Ta4AlSi in I422 by PET-MAD-S 1.6 (machine-learned potential) => enthalpy of formation -0.44 eV/atom
Nb₄N₃ in R-3m by PBEsol => enthalpy of formation -1.05 eV/atom
LaIn3Cu4O8 in R-3m by vdW-DF (remark: doubtful: it includes the strain energy of another functional's geometry) => enthalpy of formation -1.45 eV/atom
Zr₂VAl₃ in R-3m by AM05 (remark: doubtful: it includes the strain energy of another functional's geometry) => enthalpy of formation -0.41 eV/atom
NaTlZnS2 in C2/m by PBEsol => enthalpy of formation -0.72 eV/atom
MgAu₂GeS₄ in I-4 by r2SCAN => enthalpy of formation -0.49 eV/atom
BaPd₂ in P6/mmm by r2SCAN => enthalpy of formation -0.51 eV/atom
ordered In₁.₅Al₀.₅Se₃ in R3 by r2SCAN => enthalpy of formation -0.71 eV/atom
La₂Y₂PSbBi₂ in P2/m by PET-MAD-S 1.6 (machine-learned potential) => enthalpy of formation -1.38 eV/atom
ScAlO₃ in R-3c by r2SCAN => enthalpy of formation -3.48 eV/atom
Sr₄AsBiO in I4mm by r2SCAN => enthalpy of formation -1.79 eV/atom
Cu₄SnBi in F-43m by r²SCAN+SOC => enthalpy of formation 0.22 eV/atom
AlB₄P₄Sb in I-4 by LDA => enthalpy of formation -0.21 eV/atom
Hf3Bi2 in R-3m by r²SCAN+rVV10 => enthalpy of formation -0.16 eV/atom
CaNi₂LiZn₂ in P-3m1 by HSE06 => enthalpy of formation -0.12 eV/atom
rhombohedral LaCrO₃ by SCAN+rVV10 (remark: not the ground state) => enthalpy of formation -3.32 eV/atom [experiment: LaCrO3 (Pnma): formation enthalpy -1536 kJ/mol (298.15 K, from solid-state cell emf measured at 875-1175 K)]
ordered W₀.₂₅Mo₀.₇₅ in Immm by PET-MAD-S 1.6 (machine-learned potential) => enthalpy of formation 0.00 eV/atom
Mg6CuAl in Amm2 by r2SCAN => enthalpy of formation 0.05 eV/atom
IrRhP₂S₂ in P2₁ by WC (remark: doubtful: it includes the strain energy of another functional's geometry) => enthalpy of formation -0.84 eV/atom
MgHgZnS₃ in Cm by r²SCAN+D3(BJ) => enthalpy of formation -0.99 eV/atom
Mg2Cd3Se2S3 in Cm by PBEsol => enthalpy of formation -0.90 eV/atom
RbAcSe2 in P63/mmc by r²SCAN+D4 => enthalpy of formation -2.09 eV/atom
Hf2SnS4Se2 in Cm by SevenNet-0+D3(BJ) (machine-learned potential) => enthalpy of formation -1.23 eV/atom
Ba₂TlO₃Br in P4/nmm by GAM (remark: doubtful: it includes the strain energy of another functional's geometry) => enthalpy of formation -1.68 eV/atom